First-principles data

| crystal | space group | case | experiment | theory | remark | result |
|---|---|---|---|---|---|---|
| YAu₂Ge₂ | I4/mmm, tetragonal | at a pressure of 9 GPa | - | HSE06 | - | wavenumber of the lowest-lying optical phonon at the Brillouin zone centre (negative if imaginary) 52.51 cm-1 |
| Ge₂P₂Te₅ | P-3m1, trigonal | - | - | rVV10 | - | wavenumber of the lowest-lying optical phonon at the Brillouin zone centre (negative if imaginary) -113.5 cm-1 |
| TaPd₆In | P4/mmm, tetragonal | - | - | PET-OMat-S (machine-learned potential) | - | K0 167 GPa |
| ZnZr₃ | P6₃/mmc, hexagonal | keeping the MgZr₃ lattice | - | r²SCAN | - | average nearest-neighbour interatomic distance 3.086 angstrom; mean distance between the zinc site and the 12 closest atoms 3.153 angstrom |
| Pb₂BiSbSe₅ | Cm, monoclinic | - | - | HSE06 | - | calculated minimum direct band gap 1.011 eV |
| Hf₂InO | R3m, rhombohedral | - | - | r2SCAN+rVV10 | - | cell volume per atom 16.5 A^3/atom |
| HfIrCu₄ | F-43m, cubic | - | - | PET-OMat-S (machine-learned potential) | - | formation enthalpy -0.28 eV per atom |
| Pb₆STe₅ | P-3m1, trigonal | - | - | r²SCAN | - | harmonic mean of the directional hole effective masses 0.141 mₑ |
| KInS2 | R3m | on the lattice of TlInS2 | - | SCAN | - | calculated minimum direct band gap 2.529 eV |
| cubic Hf₃N₄ | - | - | - | r²SCAN | doubtful: two programs disagree under PBEsol | directionally averaged lattice thermal conductivity κL at 300 K 7.304 W m-1 K-1; Tr(κL)/3 at 300 K with zero isotopic mass variance 7.336 W m-1 K-1 |
| rhombohedral BaTiO₃ | - | - | volume 12.83 Å³/atom (diffraction) | SevenNet-0 (machine-learned potential) | - | cell volume per atom 13.5 A^3/atom |
| Al4BAs3Sb2 | Cm | - | - | PET-OMat-S (machine-learned potential) | - | wavenumber of the lowest-lying optical phonon at the Brillouin zone centre (negative if imaginary) 68.65 cm-1 |
| Ti6N | P-31m | +0.5% biaxial strain in the (0001) plane | - | LDA | - | average DOS within approximately ±0.2 eV of the Fermi level 0.938 states/eV per atom |
| HfAu2Zn | P4/mmm | - | - | MACE-MPA-0 (machine-learned potential) | - | wavenumber of the lowest-lying optical phonon at the Brillouin zone centre (negative if imaginary) 62.86 cm-1 |
| V₃GaO₈ | Cm, monoclinic | uniaxially strained by -3.6% along [010] | - | r²SCAN | - | unit-cell edge length a 12.23 angstrom; lattice parameter b 3.537 angstrom; lattice parameter c 6.531 angstrom; calculated density 4.328 g/cc; average nearest-neighbour interatomic distance 1.777 angstrom; shortest O–neighbor distance in the first coordination shell 1.658 angstrom |
| NaTe | C2/m | - | - | HSE06 | - | mean distance between the Te site and its first-shell neighbors 2.775 angstrom |
| Cu₃InFe₂S₆ | C2, monoclinic | - | - | PET-OMat-S (machine-learned potential) | not the ground state | cell volume per atom 19.3 A^3/atom |
| inverse perovskite Sr₃SnO | - | uniaxially strained by +1.6% along [001] | - | PBEsol+D3 | - | cell volume per atom 26.2 A^3/atom |
| K₂CdSnCl₆ | R-3, rhombohedral | - | - | GGA-PBEsol | - | conduction-band effective mass 0.45 mₑ |
| Ba₂BiSbO₆ | R-3, rhombohedral | - | - | MACE-MPA-0 (machine-learned potential) | - | wavenumber of the lowest-lying optical phonon at the Brillouin zone centre (negative if imaginary) 43.87 cm-1 |
| LiFeF₄ | Cmmm, orthorhombic | - | - | r²SCAN | - | cell volume per atom 10.8 A^3/atom |
| Pb₂HfZrO₆ | P1, triclinic | - | - | GGA-PBEsol | - | calculated density 9.102 g/cc; average nearest-neighbour interatomic distance 2.114 angstrom; unit-cell edge length a 4.120 angstrom; lattice parameter b 5.842 angstrom; lattice parameter c 5.914 angstrom; average bond length from Zr to its 6 closest atoms 2.100 angstrom |
| In₂TlAl₂Sb₅ | Imm2, orthorhombic | - | - | LDA | - | formation enthalpy -0.04 eV per atom |
| MgHg₅Se₄Te₂ | P3m1, trigonal | - | - | GGA-PBEsol | without LO-TO splitting | highest phonon wavenumber at q = 0 (without LO–TO splitting) 250 cm-1 |
| RbScO₂ | I-42d, tetragonal | - | - | r²SCAN | - | calculated band gap Eg 4.18 eV |
| Na₅AuO₂Te | P4/mmm, tetragonal | - | - | PET-OMAD-S (machine-learned potential) | - | wavenumber of the lowest-lying optical phonon at the Brillouin zone centre (negative if imaginary) 67.65 cm-1; directionally averaged lattice thermal conductivity κL at 300 K 2.064 W m-1 K-1; phonon thermal conductivity perpendicular to the c-axis at 300 K 2.097 W m-1 K-1; lattice thermal conductivity κL along c at 300 K 1.997 W m-1 K-1; Tr(κL)/3 at 300 K with zero isotopic mass variance 2.069 W m-1 K-1 |
| Zr3SnO8 | I-42m | - | - | SevenNet-0 (machine-learned potential) | - | cell volume per atom 11.9 A^3/atom |
| NaLi₅Br₂I₄ | Cmmm, orthorhombic | - | - | GGA-PBEsol | - | orientationally averaged electronic relative permittivity εr,∞ 3.931; n_avg (long-wavelength limit, mean over directions) 1.983 |
| Sc₃In₂GaN₆ | P3m1, trigonal | - | - | GGA-PBEsol | doubtful | εs 13.3 |
| MgY₃O | Pmmm, orthorhombic | - | - | r2SCAN+D3(BJ) | - | average DOS within approximately ±0.2 eV of the Fermi level 0.729 states/eV per atom |
| Mg₄TeS₂Se | Pmm2, orthorhombic | - | - | PET-OMAD-S (machine-learned potential) | - | cell volume per atom 25.8 A^3/atom |
| MnFe2Ni | P4/mmm | at 2.5 GPa | - | HSEsol | - | calculated band gap Eg 0.00 eV |